LaCrSb3 (Pbcm) | r2SCAN+rVV10 | bulk modulus B_0: 67 GPa [experiment: bulk modulus 79.8 GPa (orthorhombic Pbcm, 300 K, synchrotron powder XRD in diamond anvil cell)]
monoclinic Fe3O2F4 (C2, no. 5) | r2SCAN+U | bulk modulus B_0: 143 GPa
orthorhombic Ga3Ru2Ba (Cmcm, no. 63) | DFT (r2SCAN) | bulk modulus B_0: 97 GPa
monoclinic GaAgBa2S4 (P2_1/c, no. 14) | r2SCAN+rVV10 | bulk modulus B_0: 50 GPa
Sr2Ag5Ga3 (P-4m2) | DFT (r2SCAN) | bulk modulus B_0: 61 GPa
Na2Zn2O3 (P21/c) | DFT (r2SCAN) | bulk modulus B_0: 82 GPa
La8Al (I4/mmm) | DFT (r2SCAN) | bulk modulus B_0: 28 GPa
hexagonal CrTiC (P-62m, no. 189) | DFT (r2SCAN) | bulk modulus B_0: 254 GPa
orthorhombic MgCa4S5 (Immm, no. 71) | DFT (r2SCAN) | bulk modulus B_0: 64 GPa
hexagonal Sc7P3 (P6_3mc, no. 186) | DFT (r2SCAN) | bulk modulus B_0: 85 GPa
monoclinic CsHSO4 (cesium bisulfate) (P2_1/c, no. 14) | DFT (r2SCAN) | bulk modulus B_0: 18 GPa
triclinic InPd3P (P1, no. 1) | DFT (r2SCAN) | bulk modulus B_0: 108 GPa